Calculations on c-BN (under an applied pressure of 3 GPa) with DFT (PBE) (remark: without LO-TO splitting) yield a highest Γ-point phonon frequency of 1038 cm⁻¹. Measurements on BN (zinc blende (cubic), F-43m) at ambient pressure find a highest zone-centre phonon of 1056 cm⁻¹ (Raman scattering). Calculations on rhombohedral ordered SnS₀.₅Se₀.₅ in R3̄m, #166 (under an applied pressure of 0.5 GPa) with DFT (PBE) (remark: without LO-TO splitting) yield a highest Γ-point phonon frequency of 180 cm⁻¹. With PET-MAD-S 1.6 (machine-learned potential), we obtain for rhombohedral Ga₇CCl₁₂ in R3̄, #148 (remark: without LO-TO splitting) a highest Γ-point phonon frequency of 284 cm⁻¹. Calculations on KCdI3 in Pm-3m (at 8 GPa) with CHGNet 0.3.0 (machine-learned potential) (remark: without LO-TO splitting) yield a highest Γ-point phonon frequency of 191 cm⁻¹. Calculations on hexagonal KTlIn₂C₂ in P6̄m2, #187 with DFT (PBEsol) (remark: without LO-TO splitting) yield a highest Γ-point phonon frequency of 503 cm⁻¹. With DFT (PBE), we obtain for ZrGeO4 in P4/nbm (remark: without LO-TO splitting) a highest Γ-point phonon frequency of 751 cm⁻¹. Experimentally, ZrGeO4 (I41/a) has a highest zone-centre phonon of 802 cm⁻¹ (powder, Raman spectroscopy). Calculations on TaMoN2 in P-6 with PET-OMat-S (machine-learned potential) (remark: without LO-TO splitting) yield a highest Γ-point phonon frequency of 669 cm⁻¹. Calculations on trigonal ordered In₀.₅Ga₀.₅P₀.₅As₀.₅ in P3m1, #156 (under an applied pressure of 1 GPa) with PET-OMAD-S (machine-learned potential) (remark: without LO-TO splitting) yield a highest Γ-point phonon frequency of 317 cm⁻¹. With DFT-LDA, we obtain for Zn2SeTe in P-4m2 (remark: without LO-TO splitting) a highest Γ-point phonon frequency of 206 cm⁻¹. Calculations on a sheet of MoSeTe (+1% biaxial strain in its plane) with DFT (PBE) (remark: without LO-TO splitting) yield a highest Γ-point phonon frequency of 313 cm⁻¹. Calculations on Ag2HgI4 in I-4 (-1.2% biaxial strain in the (001) plane) with DFT (PBEsol) (remark: without LO-TO splitting) yield a highest Γ-point phonon frequency of 133 cm⁻¹. Calculations on trigonal AlNiCu in P3m1, #156 with SevenNet-0 (machine-learned potential) (remark: without LO-TO splitting) yield a highest Γ-point phonon frequency of 406 cm⁻¹. With PBE+D3(BJ), we obtain for monoclinic ordered Hf₀.₇₅Ti₀.₂₅S₂ in P2/m, #10 (remark: without LO-TO splitting) a highest Γ-point phonon frequency of 342 cm⁻¹. Calculations on epsilon-TiH2 in I4/mmm (+0.5% biaxial strain in the (110) plane) with PET-OMat-S (machine-learned potential) (remark: without LO-TO splitting) yield a highest Γ-point phonon frequency of 1291 cm⁻¹. With AM05, we obtain for B20 CoSi in P213 (remark: without LO-TO splitting) a highest Γ-point phonon frequency of 455 cm⁻¹. As measured, it has a highest zone-centre phonon of 420 cm⁻¹ (single crystal, infrared reflectivity). With DFT-LDA, we obtain for CdZnSSe in P3m1 (remark: without LO-TO splitting) a highest Γ-point phonon frequency of 337 cm⁻¹.